Rb2NaRhI4Br2 [C2/m]
functional: DFT (LDA)
highest zone-center phonon frequency of the computed cell: 255.8 cm^-1
energy relative to the composition-weighted average of Rb2NaRhBr6 and Rb2NaRhI6 in their P-3m1 forms: -0.589 meV per atom

TiPtCu4 [F-43m]
functional: PET-OMat-S (machine-learned potential)
ΔEf: -0.26 eV atom⁻¹

tetragonal NiZrSi [No. 129]
functional: DFT-HSE06
remark: doubtful: it includes the strain energy of another functional's geometry
ΔEf: -0.93 eV atom⁻¹

LiSbTe2 [R-3m]
functional: DFT-HSE06
theoretical VBM–CBM gap: 1.13 eV

monoclinic ScInCu2O4 [No. 12]
functional: LDA+U
theoretical VBM–CBM gap: 1.33 eV

chalcopyrite MgSiP2
functional: DFT-r2SCAN
ρ: 2.285 g/cc
mean NN distance: 2.323 Å
lattice constant a: 5.713 Å
unit-cell parameter c: 10.18 Å
mean bond length between the Si site and its 4 nearest neighbours: 2.250 Å
measured: density = 2.29 g/cm³ (chalcopyrite, from lattice constants), a = 5.72, c = 10.11 Å

monoclinic Ga2ZnSeS3 [No. 8]
functional: HISS+SOC
mean atomic volume: 21.4 Å^3/atom

MnTe2 [P-3m1], on the lattice of VTe2
functional: BEEF-vdW
remark: doubtful: it relaxed to a cell whose proportions differ from the given one's by over 8%; without LO-TO splitting
highest-frequency Γ mode without LO–TO splitting: 236 cm^-1
measured: unstrained MnTe2 (Pa-3): highest zone-centre phonon = 183 cm⁻¹ (single crystal, polarised Raman scattering)

triclinic In2TeSe [No. 1]
functional: rVV10
highest zone-center phonon frequency of the computed cell: 187.2 cm^-1
energy relative to the composition-weighted average of InSe and InTe in their C2/m forms: 11.31 meV per atom

O1-NiO2, applied [1-100]–[0001] shear of +1.2%
functional: DFT (LDA)
remark: doubtful: it relaxed to a cell whose proportions differ from the given one's by over 8%
strain-induced change in total energy: 0.059 meV per atom
shear stress component: 0.135 GPa

TaZrCrRu [P4mm]
functional: MACE-MPA-0 (machine-learned potential)
elastic constant C44: 62.85 GPa
Voigt-Reuss-Hill Poisson ratio ν_VRH: 0.310
polycrystalline longitudinal elastic wave velocity vl: 5.228 km s⁻¹
polycrystalline transverse sound velocity: 2.744 km s⁻¹
Debye temperature from elastic constants: 360.7 K

tetragonal Mn3Sr2As2O2 [No. 119], in the unit cell of Ba2Mn3As2O2
functional: vdW-DF
electronic DOS in a window of about ±0.2 eV centered on the Fermi energy: 0.379 states/eV per atom
degree of spin polarisation around EF: -39.73 %
largest on-site spin moment: 4.169 μ_B
measured: unstrained Mn3Sr2As2O2 (I4/mmm): ordered moment = 3.5 μB (for Mn, 4 K, neutron powder diffraction)